Simulation summary

Calculations on ZnIn2Te4 in I-4 with r2SCAN+rVV10, corrected for spin-orbit coupling yield a formation energy per atom of -0.5 eV atom⁻¹.
Calculations on PdSe (palladium(II) selenide) in P4$_{2}$/mbc, tetragonal with r2SCAN0 yield a formation energy per atom of -0.6 eV atom⁻¹.
In the lab, CsH2PO4 (P21/m) shows a formation enthalpy of -374 kcal/mol (298 K). Calculations on monoclinic cesium dihydrogen phosphate in P2$_{1}$/m, monoclinic with SCAN yield a formation energy per atom of -2.0 eV atom⁻¹.
In the lab, AlAs (F-43m) shows a refractive index of 3.2 (300 K). Calculations on zinc-blende aluminum arsenide with revPBE (remark: of the electrons alone, at long wavelengths) yield a RI of 3.07 and an optical anisotropy Δn of 0.000.
With BEEF-vdW, we obtain for Sb$_{5}$O$_{7}$I in P2$_{1}$/c, monoclinic a unit-cell parameter a of 7.118 Å, a b-axis length of 13.435 Å, a c lattice constant of 14.041 Å and a unit cell parameter beta of 121.46 degrees.
With r2SCAN0, we obtain for CuSiO3·H2O in R-3 a rigidity modulus μ of the isotropic aggregate of 47.5 GPa, a polycrystalline Young's modulus E of 124 GPa, a Poisson's ratio of a randomly oriented polycrystal of 0.303, a stiffness matrix element C11 of 169 GPa, a stiffness matrix element C12 of 77.8 GPa and a stiffness matrix element C13 of 65.7 GPa.
In experiments on BaZrO3 (Pm-3m), the formation enthalpy is -1780 kJ/mol (298 K, Barin's thermochemical tables). With PBE, we obtain for cubic barium zirconate a formation energy per atom of -3.3 eV atom⁻¹.
When MoO2 (P21/c) is measured, the volume is 10.83 Å³/atom (diffraction). Calculations on monoclinic molybdenum dioxide in P2$_{1}$/c, monoclinic with r2SCAN+rVV10 yield a volume per atom of 11 Å^3/atom.
Experimentally, In2BP3O12 (P63/m) has a volume of 12.42 Å³/atom (293 K, diffraction). With optB88-vdW, we obtain for In$_{2}$BP$_{3}$O$_{12}$ in P6$_{3}$/m, hexagonal a volume per atom of 13 Å^3/atom.
With HSEsol, we obtain for CdCl$_{2}$ (cadmium chloride) in R$\bar{3}$m, rhombohedral (remark: without LO-TO splitting) a top zone-centre optical mode of 224 cm-1.
Experiment gives Cs2CdGe3S8 (P212121) a band gap of 3.38 eV (orthorhombic). With B3LYP, we obtain for Cs$_{2}$CdGe$_{3}$S$_{8}$ in P2$_{1}$2$_{1}$2$_{1}$, orthorhombic a calculated band gap of 3.7 eV.
Measurements on SnS (Pnma) find a cohesive energy of 682 kJ/mol (heats of formation). With diffusion Monte Carlo, we obtain for α-tin monosulfide in Pnma, orthorhombic (structure relaxed with r2SCAN+rVV10) an E$_{coh}$ of 3.66 eV atom⁻¹.
In experiments on ZnCr2O4 (Fd-3m), a = 8.33 Å (295 K, powder X-ray diffraction). Calculations on ZnCr2O4 in Fd-3m with HSEsol yield a unit-cell parameter a of 8.245 Å.
Calculations on RbCoF$_{3}$ (rubidium cobalt fluoride) in Pm$\bar{3}$m, cubic with r2SCAN+D3 yield a volume per atom of 14 Å^3/atom.
Calculations on CuAl2-type iron digermanide with optB86b-vdW yield a volume per atom of 14 Å^3/atom.
Calculations on wurtzite-derived Zn$_{2}$PN$_{3}$ with PBE0 yield a formation energy per atom of -0.5 eV atom⁻¹.
With AM05, we obtain for Rb2CuCl4 in Cmce a stiffness matrix element C33 of 20.3 GPa, a stiffness matrix element C44 of 10.6 GPa and a stiffness matrix element C66 of 5.4 GPa.
As measured, Na3AlF6 (P21/c) has a = 5.414 Å (monoclinic alpha phase, 295 K, P21/n setting, diffraction, on the paper's own axes). With revPBE, we obtain for monoclinic sodium hexafluoroaluminate a unit-cell parameter a of 5.586 Å, a b-axis length of 5.781 Å, a c lattice constant of 9.808 Å and a unit cell parameter beta of 124.64 degrees.
Experiment gives Rh2MnGe (Fm-3m) a saturation moment per atom of 1.155 μB (saturation magnetisation). Calculations on full-Heusler Rh$_{2}$MnGe with LAK yield a magnetic moment of 1.3 μ_B/atom.
In experiments on YAsO4 (I41/amd), the volume is 12.40 Å³/atom (diffraction). Calculations on zircon-type yttrium arsenate in I4$_{1}$/amd, tetragonal with LAK yield a volume per atom of 13 Å^3/atom.
In experiments on Ag7PbP3S12 (P21/c), the volume is 21.37 Å³/atom (293 K, diffraction). Calculations on Ag$_{7}$PbP$_{3}$S$_{12}$ in P2$_{1}$/c, monoclinic with AM05 yield a volume per atom of 21 Å^3/atom.
Calculations on chalcopyrite CdSnP2 in I-42d with rVV10 yield a volume per atom of 26 Å^3/atom.
With optB86b-vdW, we obtain for alpha-diniobium carbide in Pnma, orthorhombic a volume per atom of 14 Å^3/atom.
Calculations on orthorhombic bismuth tantalate with r2SCAN yield a formation energy per atom of -2.4 eV atom⁻¹.